compound & space group & theory & largest driving force per Mo atom to decompose in water at pH 0 from −0.2 to 0.2 V [eV] \\
\hline
PbMo3Se3 & P63/m & derived from a Pourbaix diagram (r2SCAN, with tabulated energies of ions and oxides) & 1.26 \\